At the r2SCAN+rVV10 level, BaCa2Se3 in P-3m1, No. 164 shows a mean Bader basin volume (Ba) of 27.0 Å³, a mean Bader basin volume (Ca) of 14.2 Å³ and a mean Bader basin volume (Se) of 39.5 Å³.
According to r²SCAN, Nb3SeS3 in P63/m has a plasma frequency of 1.60 eV, a rms Fermi velocity of 2.08 ×10⁵ m/s, a resistivity times mean free path of 45.0 ×10⁻¹⁶ Ω m², a lowest plasma frequency of 0.76 eV, a highest plasma frequency of 2.55 eV and a resistivity times mean free path along best axis of 19.0 ×10⁻¹⁶ Ω m².
As measured, C13H20Br2O5 (P1) has a volume of 9.97 Å³/atom (173 K, diffraction). According to r2SCAN+rVV10, C13H20Br2O5 in P1 has a volume of 9.4 Å³ per atom.
At the r²SCAN level, Zr2NiPdAg2In2 in P-4m2, No. 115 shows a nearest neighbours (Zr–Ag) of 2.82 Å, a nearest neighbours (Zr–Ni) of 2.82 Å, a nearest neighbours (Ag–In) of 2.84 Å, a nearest neighbours (Ni–In) of 2.84 Å and a nearest neighbours (Pd–In) of 2.88 Å.